Calculated properties

With rev-vdW-DF2, we obtain for ordered SnS0.5Se1.5 in Pmn21 a volume per atom of 25.5 Å³/atom.
With SCAN+rVV10, we obtain for AsS in F-43m a volume per atom of 25.2 Å³/atom. Experimentally, AsS (P21/c) has a volume of 24.90 Å³/atom (296 K, diffraction).